Computed values

compound	symmetry	system	experiment	theory	remark	magnetic moment [Bohr magnetons per atom]
MnCoAs4	P2/m	-	-	PBEsol	-	0.14
orthorhombic FeMnB2	Pmn21, orthorhombic	-	FeMnB2 (alloy, Pnma): saturation moment per atom 0.6816 μB (magnetometry)	PBEsol	-	0.79
trigonal Pb2MnSe2Te	P3m1, trigonal	-	-	HSE06	-	0.83
cubic SrCaScReO6	F-43m, cubic	1/1 superlattice	-	PBEsol	doubtful	0.06